PBEsol predicts that MgAg2SnS4 in P-42m (-3% biaxial strain in the (001) plane) has an atomic volume of 22.8 Å³/atom.

PET-MAD-S 1.6+D3(BJ) (machine-learned potential) gives trigonal Al2GaP3 in P3m1 (biaxial ε_∥ = -1.2%, (0001) plane) an atomic volume of 19.8 Å³/atom.

LDA gives rock-salt ZnTe in Fm-3m an atomic volume of 21.7 Å³/atom. Measurements on ZnTe (F-43m) find a volume of 28.08 Å³/atom (diffraction).

optB88-vdW gives orthorhombic SrPbBa2O4 in Cmmm an atomic volume of 19.6 Å³/atom.

PBEsol predicts that trigonal Al3ScN4 in P3m1 has an atomic volume of 11.3 Å³/atom.

PBEsol gives trigonal LuLa2O3 in P-3m1 an atomic volume of 15.1 Å³/atom.

r2SCAN+D3(BJ) predicts that tetragonal TaF4 in I4/mmm (biaxial ε_∥ = -1%, (001) plane) has an atomic volume of 12.7 Å³/atom.

PBEsol predicts that orthorhombic V2NbC in Cmcm has an atomic volume of 11.6 Å³/atom.

r²SCAN predicts that tetragonal Nb2SrKO6 in P4/mmm has an atomic volume of 13.0 Å³/atom.

rev-vdW-DF2 predicts that 1T-HfSe2 in P-3m1 (-0.5% uniaxial deformation along [11-20]) has an atomic volume of 24.7 Å³/atom.

r2SCAN+SOC predicts that cubic Zn2Ca in Fd-3m has an atomic volume of 19.6 Å³/atom.

PET-OMAD-S (machine-learned potential) predicts that orthorhombic LiHSe in Ama2 (remark: doubtful: it relaxed to a cell whose proportions differ from the given one's by over 8%) has an atomic volume of 17.4 Å³/atom.

SevenNet-l3i5 (machine-learned potential) predicts that tetragonal SiPtO4 in I4_1md has an atomic volume of 9.7 Å³/atom.

r2SCAN+rVV10 predicts that monoclinic Sr2CoI6 in C2/m has an atomic volume of 35.7 Å³/atom.

r²SCAN predicts that Ta2NbWMo2 in Cmmm has an atomic volume of 16.7 Å³/atom.

MS-PBEl gives trigonal Sc2S in P-3m1 an atomic volume of 21.3 Å³/atom.